Task: estimate the PBEsol result for BaLaSe2 in R-3m.
Answer: volume per atom 30.5 Å³ per atom

Task: estimate the r2SCAN+rVV10 result for cubic Lu3Au3Bi2Sb2 in I213.
Answer: volume per atom 23.9 Å³ per atom

Task: estimate the r2SCAN+rVV10 result for rhombohedral WBSe3 in R3m.
Answer: volume per atom 18.9 Å³ per atom

Q: What does r2SCAN give for SrPd3O4 in Pm-3n?
A: The volume per atom is 12.5 Å³ per atom.
When SrPd3O4 (Pm-3n) is measured, the volume is 12.36 Å³/atom (diffraction).

Task: estimate the r2SCAN+rVV10 result for trigonal Al6Si6B7N7Se6 in P3.
Answer: volume per atom 17.5 Å³ per atom

Q: What does r2SCAN give for monoclinic TlAl3Te5 in P21?
A: The volume per atom is 34.6 Å³ per atom.

Task: estimate the r2SCAN result for tetragonal Ag2GaBSe4 in I-4.
Answer: volume per atom 22.0 Å³ per atom

Q: What does r2SCAN give for BiO2 in P42/mnm?
A: The volume per atom is 15.3 Å³ per atom.
As measured, BiO2 (P21/m) has a volume of 23.80 Å³/atom (298 K, diffraction).

Task: estimate the r2SCAN+rVV10 result for trigonal SnSeS in P-3m1.
Answer: volume per atom 24.7 Å³ per atom

Q: What does r2SCAN give for tetragonal Ca8FeGe in P4/nmm?
A: The volume per atom is 36.5 Å³ per atom.

Task: estimate the r2SCAN+U result for VWO5 in P4/nmm.
Answer: volume per atom 13.0 Å³ per atom

Q: What does optB86b-vdW give for Pb3As2 in R-3m?
A: The volume per atom is 29.0 Å³ per atom.